## HfPbS3 in Pnma, (010) surface, thickness t = 5.7 Å
HSE06 results
ionization potential: 6.37 eV

## RbCsSe in P4/nmm, (100) surface, thickness t = 8.6 Å
HSE06@PBE results
ionization potential: 3.85 eV

## Sb2Te2S, nanosheet
LDA results
ionization potential: 5.06 eV

## Al5NP4 in Imm2, (100) surface, 7.5 Å film
LDA results
ionization potential: 5.82 eV

## alpha-tin, (110) surface, H-capped slab of thickness 9.5 Å
LDA results
ionization potential: 4.63 eV

## Pb4SnSe5 in R-3m, (010) surface, 4.3 Å film
PBEsol results
ionization potential: 4.67 eV

## 3C-silicon carbide, (110) surface, H-capped slab of thickness 12.3 Å
PBE results
ionization potential: 5.07 eV

## alpha-Bi2O3 in P21/c, (010) surface, 4.0 Å film
rSCAN results
ionization potential: 5.57 eV

## phenacite-type germanium nitride, (0001) surface, thickness t = 7.8 Å
PBE+D3(BJ) results
ionization potential: 6.01 eV

## Bi2Sb4Se6Te3 in C2/m, nanosheet, 1-layer-thick film
PBE0@PBE results
ionization potential: 6.03 eV

## LiSbO3 (lithium antimonate) in R-3, (11-20) surface, thickness t = 10.4 Å
r2SCAN results
ionization potential: 7.61 eV

## SiGe in Imm2, (100) surface, 3.9 Å film, hydrogen-capped
PBE results
ionization potential: 4.98 eV

## argutite (germanium dioxide), (001) surface, thickness t = 7.2 Å
PBEsol results
ionization potential: 7.00 eV

## GaBP2 in R3m, (11-20) surface, thickness t = 3.5 Å
PBEsol results
ionization potential: 5.70 eV

## BPS4 (boron thiophosphate) in I-4, (100) surface, thickness t = 7.9 Å
LDA results
ionization potential: 5.34 eV

## Sr2SeS in P4/mmm, (110) surface, thickness t = 6.2 Å
PBE results
ionization potential: 4.61 eV

## HfSSe in Cm, sheet, 2 layers
PBEsol results
ionization potential: 5.83 eV

## GaSe in P-6m2, sheet, 1 layer
PBE0@PBE results
ionization potential: 6.67 eV
experiment: GaSe (P-6m2): ionisation energy = 5.4 eV (ultraviolet photoemission in ultrahigh vacuum)

## alpha-cristobalite SiO2 in P41212, (100) surface, 5.0 Å film
PBEsol results
ionization potential: 8.59 eV
experiment: SiO2 (amorphous): ionisation energy = 9.4 eV

## TlGaTe2 (thallium gallium telluride) in I4/mcm, (101) surface, thickness t = 7.9 Å
PBEsol results
ionization potential: 4.77 eV

## Sc2Ge2S5 in P-3m1, sheet, 1 layer
PBE results
ionization potential: 6.10 eV

## Cd2HgSeTe2 in I-4m2, (100) surface, thickness t = 4.6 Å
PBE results
ionization potential: 5.26 eV

## Cr4S3OBr4, nanosheet
LDA results
remark: doubtful
ionization potential: 5.37 eV

## GaCsS2-mC16, (001) surface, thickness t = 11.0 Å
PBE results
ionization potential: 5.24 eV